First-principles data

We ran r2SCAN on Sr2Nb2O5 (space group P4/mmm) and found that its average volume per atom is 15 Å³ per atom. When CsIF (space group I4/mmm) is calculated with r2SCAN, the average volume per atom is 35 Å³ per atom. We ran r2SCAN+rVV10 on P2Se2S (space group C2) and found that its average volume per atom is 25 Å³ per atom. We ran r2SCAN on Cl6Li2Te (space group No. 162) and found that its average volume per atom is 23 Å³ per atom. When BiNaSTe (space group No. 160) is calculated with vdW-DF3-opt2, the average volume per atom is 28 Å³ per atom. We ran r2SCAN+rVV10 on BiLaTe2 (space group No. 123) and found that its average volume per atom is 34 Å³ per atom. When K2Ba2O3 (space group I213) is calculated with r2SCAN, the average volume per atom is 21 Å³ per atom. When Cu2Mg3Sn3 (space group No. 65) is calculated with r2SCAN, the average volume per atom is 21 Å³ per atom. When BaMg2Se3 (space group No. 36) is calculated with r2SCAN, the average volume per atom is 31 Å³ per atom. We ran r2SCAN+rVV10 on BiRbTe2 (space group No. 166) and found that its average volume per atom is 38 Å³ per atom. We ran rev-vdW-DF2 on NaZnP (space group P63/mmc) and found that its average volume per atom is 20 Å³ per atom. We ran r2SCAN+D3 on Sr2OsH6 (space group Fm-3m) and found that its average volume per atom is 12 Å³ per atom. We ran r2SCAN+rVV10 on H2O3V (space group No. 15) and found that its average volume per atom is 8 Å³ per atom. We ran r2SCAN+rVV10 on BiBr (space group C2/m) and found that its average volume per atom is 35 Å³ per atom. When Ag3ClGeS3 (space group No. 4) is calculated with r2SCAN+rVV10, the average volume per atom is 22 Å³ per atom. We ran PBE on gamma′-Fe4N and found that its average volume per atom is 11 Å³ per atom. Experiment gives Fe4N (P-43m) a volume of 10.89 Å³/atom (diffraction). We ran r2SCAN on Mg7Pd3 (space group No. 127) and found that its average volume per atom is 19 Å³ per atom. We ran r2SCAN on MgBeF4 (space group Cmcm) and found that its average volume per atom is 11 Å³ per atom. When RaSrZr2O6 (space group P4/mmm) is calculated with r2SCAN+rVV10, the average volume per atom is 15 Å³ per atom. We ran r2SCAN on Ge2S2Sr (space group No. 164) and found that its average volume per atom is 27 Å³ per atom. When CdCo2O6Pr (space group No. 155) is calculated with r2SCAN, the average volume per atom is 11 Å³ per atom. We ran r2SCAN on corderoite (Hg3S2Cl2) (space group I213) and found that its average volume per atom is 26 Å³ per atom. Experimentally, it has a volume of 25.52 Å³/atom (diffraction). We ran r2SCAN+rVV10 on ReThZn (space group No. 74) and found that its average volume per atom is 19 Å³ per atom. We ran r2SCAN+rVV10 on LiGaSe2 (space group I-42d) and found that its average volume per atom is 23 Å³ per atom. Experiment gives LiGaSe2 (Pna21) a volume of 22.98 Å³/atom (diffraction). We ran r2SCAN+rVV10 on KO2Y (space group No. 166) and found that its average volume per atom is 16 Å³ per atom. When Mo2PV (space group No. 121) is calculated with r2SCAN, the average volume per atom is 14 Å³ per atom. When BaTe2Tl2 (space group No. 164) is calculated with r2SCAN+rVV10, the average volume per atom is 40 Å³ per atom. We ran r2SCAN+rVV10 on GeHg3 (space group No. 166) and found that its average volume per atom is 24 Å³ per atom. We ran r2SCAN+D4 on CHg2NS (space group No. 2) and found that its average volume per atom is 22 Å³ per atom. We ran r2SCAN+rVV10 on CaHSi (space group No. 166) and found that its average volume per atom is 17 Å³ per atom. When La3NRu (space group No. 62) is calculated with r2SCAN, the average volume per atom is 24 Å³ per atom. When KScSe3Zn (space group No. 63) is calculated with r2SCAN+rVV10, the average volume per atom is 25 Å³ per atom.